Calculated properties

ScTaGa2As2 (space group F222)
functional: DFT-LDA
N(E) within ~0.2 eV of EF: 0.388 states/eV per atom

NbHfP2 (space group P-6m2, hexagonal), -0.75% [1-100] uniaxial strain
functional: DFT (PBEsol)
N(E) within ~0.2 eV of EF: 0.431 states/eV per atom
ΔE vs. the undeformed cell: 0.542 meV per atom
longitudinal stress in uniaxial tension (+) or compression (−): -1.361 GPa

CdIr4 (space group R-3m, rhombohedral)
functional: DFT (PBEsol)
N(E) within ~0.2 eV of EF: 0.900 states/eV per atom

TiZrBa2Te6 (space group P-3m1, trigonal)
functional: DFT (PBEsol)
N(E) within ~0.2 eV of EF: 0.456 states/eV per atom

Hf2TiMoSi4 (space group Pm), -2% biaxial strain in the (001) plane
functional: WC
N(E) within ~0.2 eV of EF: 0.497 states/eV per atom

CuCoFe2 (space group Pmmm, orthorhombic), at the lattice parameters of Fe2CoPd
functional: DFT (PBEsol)
N(E) within ~0.2 eV of EF: 1.003 states/eV per atom
average band velocity magnitude at EF: 2.475 10⁵ m/s
spin polarisation in the vicinity of the Fermi level: -66.73 %
maximum site-projected spin moment: 2.655 μB

Ni2CoFe (space group R-3m, rhombohedral)
functional: DFT (PBEsol)
N(E) within ~0.2 eV of EF: 1.058 states/eV per atom
average band velocity magnitude at EF: 3.036 10⁵ m/s
spin polarisation in the vicinity of the Fermi level: -63.14 %
maximum site-projected spin moment: 2.369 μB
unscreened plasma energy averaged over polarisation directions: 6.172 eV
ab-plane unscreened plasma frequency: 6.535 eV

ordered W0.5Mo0.5N (space group P3m1, trigonal)
functional: DFT-LDA
remark: doubtful: the average over energy may be far from the value at the Fermi level itself, and can even change the other way
N(E) within ~0.2 eV of EF: 0.624 states/eV per atom

BaSrHgAs2 (space group P3m1)
functional: r2SCAN meta-GGA
remark: doubtful
N(E) within ~0.2 eV of EF: 0.088 states/eV per atom

VNbTaN3 (space group P3m1, trigonal)
functional: DFT (PBE)
remark: doubtful
N(E) within ~0.2 eV of EF: 0.111 states/eV per atom

WTa (space group P2/m, monoclinic)
functional: WC
N(E) within ~0.2 eV of EF: 0.746 states/eV per atom

Mo2WTaP4 (space group Pmm2, orthorhombic), (001)-plane biaxial strain: +1.6%
functional: r2SCAN meta-GGA
N(E) within ~0.2 eV of EF: 0.367 states/eV per atom
ΔE vs. the undeformed cell: 10.80 meV per atom
⟨σ∥⟩ (tension positive): 7.246 GPa

Tl2SbBi (space group P4/mmm, tetragonal), at the lattice parameters of In2SbBi
functional: DFT-LDA
N(E) within ~0.2 eV of EF: 0.489 states/eV per atom

TaWSTe3 (space group P3m1, trigonal), 2 GPa
functional: vdW-DF-C09
N(E) within ~0.2 eV of EF: 0.780 states/eV per atom

MoTiPb2O6 (space group Fm-3m, cubic), at the lattice parameters of Ba2TiMoO6
functional: DFT (PBE)
N(E) within ~0.2 eV of EF: 0.408 states/eV per atom

MoNi3 (space group Pmmn), on the lattice of NbNi3
functional: r2SCAN meta-GGA
N(E) within ~0.2 eV of EF: 0.794 states/eV per atom

Sn2Fe5MnGe2 (space group Cm, monoclinic)
functional: DFT (PBE)
N(E) within ~0.2 eV of EF: 0.514 states/eV per atom
spin polarisation in the vicinity of the Fermi level: -5.70 %
maximum site-projected spin moment: 2.185 μB

Sn2SbAuTe5 (space group P3m1, trigonal)
functional: DFT (PBE)
N(E) within ~0.2 eV of EF: 0.613 states/eV per atom

Al6Ru3Ti (space group Amm2, orthorhombic), 5 GPa
functional: DFT (PBEsol)
N(E) within ~0.2 eV of EF: 0.412 states/eV per atom

Ta2HfO6 (space group P-3m1, trigonal)
functional: DFT (PBEsol)
N(E) within ~0.2 eV of EF: 0.335 states/eV per atom

CuRuTaTi (space group F-43m, cubic), 2 GPa
functional: r2SCAN meta-GGA
N(E) within ~0.2 eV of EF: 0.665 states/eV per atom
average band velocity magnitude at EF: 2.711 10⁵ m/s

TiZrHf2N4 (space group R3m, rhombohedral)
functional: DFT (PBE)
N(E) within ~0.2 eV of EF: 0.317 states/eV per atom

fcc cobalt
functional: LDA (VWN)
N(E) within ~0.2 eV of EF: 1.162 states/eV per atom
average band velocity magnitude at EF: 3.688 10⁵ m/s
spin polarisation in the vicinity of the Fermi level: -71.60 %
maximum site-projected spin moment: 1.642 μB
measured: Co (cubic close-packed (fcc), nanocrystalline, Fm-3m): ordered moment = 1.8 μB (film, 21.6 nm, for Co, 300 K, SQUID magnetometry)

Sn2Cu3Ni3 (space group R-3m, rhombohedral)
functional: optB88-vdW
N(E) within ~0.2 eV of EF: 0.451 states/eV per atom